Calculated properties

[r²SCAN] Sr4Sn4O11 (P1, #1): average volume per atom = 14.2 Å^3/atom
[r2SCAN+rVV10] Bi6SiTe10 (R-3m, #166): average volume per atom = 33.7 Å^3/atom
[r2SCAN+rVV10] GeSb4S7 (P-3m1): average volume per atom = 23.6 Å^3/atom
[r²SCAN] SrLaCuS3 (Pnma, #62): average volume per atom = 22.4 Å^3/atom
[r²SCAN] V3S (I-42m): average volume per atom = 12.5 Å^3/atom; vs experiment: volume = 12.86 Å³/atom (diffraction)
[r²SCAN] trigonal potassium lithium sulfate: average volume per atom = 14.1 Å^3/atom; vs experiment: KLiSO4 (P63): volume = 14.12 Å³/atom (diffraction)
[r²SCAN] Ag2RhF6 (P42/mnm, #136): average volume per atom = 14.8 Å^3/atom
[r2SCAN+U] double perovskite Ca2FeOsO6 (P21/c): average volume per atom = 11.4 Å^3/atom
[r²SCAN] Tb2S3 (Pnma): average volume per atom = 21.8 Å^3/atom
[r2SCAN+rVV10] TlNdTe2 (R-3m, #166): average volume per atom = 35.9 Å^3/atom
[r²SCAN] YVO2(SeO3)2 (Aem2, #39): average volume per atom = 12.9 Å^3/atom; vs experiment: volume = 12.89 Å³/atom (298 K, diffraction)
[r2SCAN+rVV10] SrZnCl4 (I41/a, #88): average volume per atom = 24.9 Å^3/atom